First-principles data

LiZn2GaO4 (I-42m) / PET-MAD-S 1.6 (machine-learned potential) / second-order elastic constant C44 73.88 GPa / Poisson's ratio (Voigt–Reuss–Hill average) 0.337 / polycrystalline longitudinal sound velocity 5.929 km s⁻¹ / polycrystalline transverse sound velocity 2.940 km s⁻¹ / ΘD (elastic) 438.1 K
monoclinic Zr2TiSe6 (C2/m) / HISS (remark: doubtful) / theoretical lowest direct bandgap 1.129 eV
zinc-blende CdS (F-43m), uniaxial strain ε = +1.6% along [111] / PET-OMat-S (machine-learned potential) / volume 26.3 Å3/atom; vs expt.: unstrained CdS (F-43m): volume 24.81 Å³/atom (diffraction)
orthorhombic Nb2TaMo3 (Cmm2) / GGA-PBEsol / bulk modulus B0 230 GPa
orthorhombic Co3In2Ge (Cmmm) / r2SCAN+rVV10 / electronic DOS in a window of about ±0.2 eV centered on the Fermi energy 0.658 states/eV per atom
cubic NiPd3Si8 (Pm-3m) / GGA-PBEsol (remark: doubtful) / electronic DOS in a window of about ±0.4 eV centered on the Fermi energy 0.323 states/eV per atom / alloy formation enthalpy from the Fm-3m parent compounds NiSi2 and PdSi2 8.642 meV atom⁻¹
tetragonal Cs2MgI4 (I4/mmm) / r2SCAN+D3(BJ)-ATM / E_f -1.76 eV/atom
monoclinic YNbO4 (P2/c), P = 5 GPa / TASK / theoretical VBM–CBM gap 4.39 eV; vs expt.: YNbO4 (monoclinic fergusonite, C2/c) at ambient pressure: band gap 4.55 eV (powder, UV-vis diffuse reflectance)